HSE06 hybrid DFT gives MnCl2 (C2/m) (-2% biaxial strain in the (001) plane) a largest single-site spin moment (m_max) of 4.462 μ_B. Experiment gives InSbNi2O6 (R3) an ordered moment of 1.89 μB (for Ni, at 1.7 K, by neutron diffraction, on a powder). DFT (PBE) gives InSbNi2O6 (R3) a largest single-site spin moment (m_max) of 1.434 μ_B. PBE+U predicts that CrVOF5 (P1) has a largest single-site spin moment (m_max) of 2.880 μ_B. DFT (PBEsol) predicts that elpasolite K2NaFeF6 has a largest single-site spin moment (m_max) of 4.125 μ_B.